Calculations on rhombohedral ScLuO$_{3}$ (space group R-3c) with SevenNet-0+D3(BJ) (machine-learned potential) yield a formation energy of -3.50 eV atom⁻¹.
Calculations on α-quartz GeO$_{2}$ (space group P3$_{2}$21) (under biaxial strain of -1% in the (10-10) plane) with DFT-PBE yield an average volume per atom of 14.2 Å^3/atom. In the lab, unstrained GeO2 (P3221) shows a volume of 13.53 Å³/atom (diffraction).
With CHGNet 0.3.0 (machine-learned potential), we obtain for tetragonal Sr$_{2}$Pb$_{2}$ZrSnTi$_{2}$O$_{12}$ (space group I4mm) (under biaxial strain of -3% in the (110) plane) an E$_{strained}$ − E$_{unstrained}$ of 18.41 meV per atom and a ⟨σ$_{∥}$⟩ (tension positive) of -8.002 GPa.
Calculations on SnGeO4 (space group P2/c) (-1.2% biaxial strain in the (100) plane) with DFT-PBEsol (remark: without LO-TO splitting) yield a maximum zone-center phonon frequency (no LO-TO splitting) of 768 cm-1.
Calculations on 8H-ZnS ((0001) biaxial strain, ε$_{∥}$ = +1.6%, ε$_{⊥}$ = 0) with DFT (LDA) yield an average electron effective mass of 0.16 m_0. When unstrained ZnS (phase not stated) is measured, the electron mass is 0.27 m_e.
Calculations on orthorhombic CsRbAg$_{4}$I$_{6}$ (space group Amm2) (-2.4% strain applied along the [010] axis) with DFT-PBEsol yield an average electron effective mass of 0.25 m_0.
Calculations on hexagonal GeSb$_{2}$Te$_{4}$ with DFT (LDA) yield an average volume per atom of 29.3 Å^3/atom.
With DFT-HSE06, we obtain for chalcopyrite MgSiN2 (space group I-42d) (+1.6% uniaxial strain along [001], other dimensions held) a calculated band-gap energy of 4.68 eV. When unstrained MgSiN2 (Pna21) is measured, the band gap is 5.6 eV (X-ray emission and absorption).
Calculations on a sheet of MoReS4 (+0.5% uniaxial strain in its plane, at right angles to a shortest lattice vector) with MS2 yield a workfunction of 4.63 eV.
Calculations on monoclinic PdNiGeSi (space group Pm) (+2.4% strain applied along the [100] axis) with MACE-MPA-0 (machine-learned potential) yield an E$_{strained}$ − E$_{unstrained}$ of 2.512 meV per atom and a uniaxial stress (tension positive) of 2.333 GPa.
With PBE+D3(BJ), we obtain for monoclinic NbSnS$_{4}$ (space group C2/m) (under biaxial strain of +1.6% in the (100) plane) an electronic density of states near the Fermi level (within about 0.2 eV) of 0.400 states/eV per atom, an E$_{strained}$ − E$_{unstrained}$ of 4.191 meV per atom and a ⟨σ$_{∥}$⟩ (tension positive) of 2.043 GPa.
With PET-OMat-S (machine-learned potential), we obtain for HfZr2WF12 (space group R-3m) (+1.5% uniaxial strain along [1-100], other dimensions held) an E$_{strained}$ − E$_{unstrained}$ of 1.513 meV per atom and a uniaxial stress (tension positive) of 1.840 GPa.
Calculations on trigonal ordered CdS$_{0.5}$Se$_{0.5}$ (space group P3m1) with DFT (LDA) yield a calculated lowest direct bandgap of 0.402 eV.
With PET-OMAD-S (machine-learned potential), we obtain for Lu2CoAl8 (space group P4/mmm) (+1.5% shear strain between [100] and [001]) an E$_{strained}$ − E$_{unstrained}$ of 0.768 meV per atom and a shear stress σ$_{s}$ of 0.955 GPa.
With DFT-r2SCAN, we obtain for tetragonal Cs$_{2}$NaLaCl$_{6}$ (space group I4/mmm) an average volume per atom of 33.1 Å^3/atom.
With PET-OMat-S (machine-learned potential), we obtain for Pd2Pt2GeSi3 (space group Pm) a lowest zone-center optical phonon frequency (negative if imaginary) of 47.07 cm-1.
Calculations on TlBiI4 (space group Cmmm) with PBE0@PBE yield a calculated lowest direct bandgap of 2.127 eV.
With DFT-PBEsol, we obtain for cubic TiCr$_{3}$N$_{4}$ (space group Pm-3m) (remark: not the ground state) a density ρ of 6.170 g cm⁻³, an avg. NN distance r$_{NN}$ of 2.060 Å, a unit cell dimension a of 4.120 Å and a mean bond length between the Cr site and its 6 nearest neighbours of 2.060 Å.
With DFT-r2SCAN, we obtain for AlW (space group Cmmm) (on the lattice of TiW) a lowest zone-center optical phonon frequency (negative if imaginary) of -67.64 cm-1.
Calculations on 3C-SiC (under biaxial strain of -2% in the (111) plane) with GFN1-xTB (tight binding) yield an average volume per atom of 10.9 Å^3/atom. In experiments on unstrained SiC (F-43m), the volume is 10.35 Å³/atom (diffraction).
With DFT-PBE, we obtain for orthorhombic Au$_{2}$PbP$_{2}$ (space group Cmcm) a unit cell dimension a of 3.306 Å, a b-axis lattice constant of 11.54 Å, a unit-cell parameter c of 11.34 Å, a density ρ of 10.18 g cm⁻³ and an avg. NN distance r$_{NN}$ of 2.424 Å. As measured, Au2PbP2 (Cmcm) has a = 3.236, b = 11.371, c = 11.218 Å (diffraction, on the paper's own axes).
With SevenNet-l3i5 (machine-learned potential), we obtain for orthorhombic YCr$_{2}$B$_{6}$ (space group Immm) an average volume per atom of 9.2 Å^3/atom.
Calculations on orthorhombic Ta$_{2}$O$_{5}$ (space group Cmmm) with DFT-PBEsol yield a unit cell dimension a of 3.845 Å, a b-axis lattice constant of 13.02 Å, a unit-cell parameter c of 3.865 Å, a density ρ of 7.585 g cm⁻³, an avg. NN distance r$_{NN}$ of 1.936 Å and a distance from tantalum to the closest atom in its first coordination shell of 1.903 Å. In experiments on Ta2O5 (phase not stated), the density is 8.2 g/cm³ (given as specific gravity).
With DFT-PBE, we obtain for ZrGeO4 (space group I-4m2) a C33 of 231.1 GPa, a C44 of 38.18 GPa, a ν (Hill average) of 0.356, a polycrystalline P-wave velocity of 6.848 km/s, a v$_{t}$ (polycrystal) of 3.241 km/s and a θ$_{D}$ from elastic constants of 461.9 K.
Calculations on trigonal Co$_{2}$Au$_{3}$In$_{3}$ (space group P3m1) (+1.5% strain applied along the [0001] axis) with r²SCAN+rVV10 yield an electronic density of states near the Fermi level (within about 0.2 eV) of 0.502 states/eV per atom, a spin polarization near the Fermi level of -22.31 % and a maximum local spin moment of 2.045 μ_B.
Calculations on tetragonal BaRhAgIn$_{2}$ (space group I4mm) with DFT-PBEsol yield an average volume per atom of 24.5 Å^3/atom.
With DFT (LDA), we obtain for CoNi4Si10 (space group R-3m) (+2% uniaxial strain along [0001], other dimensions held) an electronic density of states near the Fermi level (within about 0.4 eV) of 0.231 states/eV per atom, an E$_{strained}$ − E$_{unstrained}$ of 4.742 meV per atom and a uniaxial stress (tension positive) of 5.737 GPa.
Calculations on LuFe4Ga2 (space group P42/mnm) with DFT-PBE yield a maximum local spin moment of 1.970 μ_B.
Calculations on trigonal K$_{3}$NaCr$_{2}$O$_{8}$ (space group P-3m1) (under uniaxial strain of +3% in the [0001] direction, other dimensions fixed) with DFT-PBEsol (remark: doubtful) yield an average electron effective mass of 5.01 m_0.
With DFT-r2SCAN, we obtain for trigonal TiO$_{2}$ (space group P3$_{2}$21) (remark: doubtful: it includes the strain energy of another functional's geometry) a formation energy of -3.22 eV atom⁻¹. In experiments on TiO2 (orthorhombic), the formation enthalpy is -912 kJ/mol (293 K).
With DFT-PBEsol, we obtain for orthorhombic Sr$_{2}$BiTaO$_{6}$ (space group Pmm2) (at p = 8 GPa) an average volume per atom of 15.0 Å^3/atom.
With revPBE, we obtain for orthorhombic Ni$_{3}$AgCu$_{2}$Sn$_{2}$ (space group Pmm2) a formation energy of 0.04 eV atom⁻¹.